First-principles data

## CoMn7 [Fm-3m]
BLYP results
remark: doubtful: it includes the strain energy of another functional's geometry
E_form: 0.1 eV per atom

## CuAgB2S4 [I-4], +2.4% biaxial strain in the (100) plane, other dimensions held
r²SCAN results
strain-induced change in total energy: 12.34 meV per atom
mean in-plane stress (negative in compression): 5.170 GPa

## rhombohedral tetraaluminium tricarbide
GGA-PBEsol results
lowest q = 0 optical phonon frequency ν_opt (minus sign if imaginary): 167.9 cm^-1

## Se5Sn7Te2 [R-3m]
r²SCAN results
unit-cell parameter a: 4.330 angstrom
cell length c: 73.92 angstrom
ρ_calc: 6.148 g/cm^3
average nearest-neighbor distance: 3.045 angstrom
shortest bond length from Sn to its first coordination sphere: 3.011 angstrom
largest Sn–ligand distance in the first coordination shell: 3.153 angstrom

## HfS5SeSn2 [P3m1]
r2SCAN+D3(BJ)+SOC results
effective mass of electrons: 0.51 m_0

## Ag2Cl6NaSc [R3], biaxially strained by -0.75% in the (0001) plane
GGA-PBEsol results
strain-induced change in total energy: 0.342 meV per atom
mean in-plane stress (negative in compression): -0.314 GPa

## La3AlC [Pm-3m]
GGA-PBEsol results
lowest q = 0 optical phonon frequency ν_opt (minus sign if imaginary): -163.7 cm^-1

## HfN3Nb2 [P-6m2]
HSE12s results
volume: 11 Å3/atom

## AuAg [P-3m1]
r2SCAN+SOC results
computed energy band gap: 0.0 eV

## Cs2MgSiTe4 [I-42m]
PET-OMat-S (machine-learned potential) results
Hill shear modulus: 7.12 GPa
polycrystalline Young's modulus (Hill): 18.44 GPa
C11: 25.22 GPa
C12: 9.75 GPa
C13: 5.41 GPa
C33: 45.92 GPa

## indium gallium zinc oxide [R3m]
HSE06 results
volume: 12 Å3/atom

## CdHgTe4Zn2 [I-4]
r2SCAN+D3(BJ) results
effective mass of electrons: 0.08 m_0

## CaCuPtSi2 [I-4m2], biaxially strained by +2.4% in the (001) plane
rVV10 results
volume: 18 Å3/atom

## C3InLuN6 [R3c]
r2SCAN-L results
hole effective mass mh* harmonically averaged over directions: 1.395 m_0

## PtSSe3Zr [Pm]
LDA results
computed energy band gap: 0.2 eV

## GaIn4P5 [I-4], -4.5% [100] uniaxial strain
r2SCAN+D3(BJ)-ATM results
strain-induced change in total energy: 11.45 meV per atom
uniaxial stress (tension positive): -3.182 GPa

## scheelite-type calcium molybdenum oxide
evGW0@r2SCAN results
computed energy band gap: 5.8 eV
experimental value: band gap = 3.87 eV (powder, optical band gap)

## Hf4InC2Se [P-6m2]
HSE06 results
D(E) averaged from about 0.2 eV below to about 0.2 eV above EF: 0.135 states/eV per atom

## trimanganese silicide [P63/mmc]
SevenNet-0 (machine-learned potential) results
remark: not the ground state
lowest q = 0 optical phonon frequency ν_opt (minus sign if imaginary): -26.29 cm^-1

## GaInPSb [Pmm2], biaxially strained by +2% in the (100) plane
GGA-PBEsol results
volume: 28 Å3/atom

## LaGaSi2 [P-3m1], on the lattice of LaAlSi2
HSE06 results
D(E) averaged from about 0.2 eV below to about 0.2 eV above EF: 0.340 states/eV per atom

## As2In6N3P [P31m], pressurized to 4 GPa
GGA-PBEsol results
remark: without LO-TO splitting
ω_max(Γ): 512 cm^-1

## CdCs2S2 [Ibam]
HSE06 results
computed energy band gap: 3.3 eV

## CdCuVO4 [Cm]
mTASK results
computed energy band gap: 0.0 eV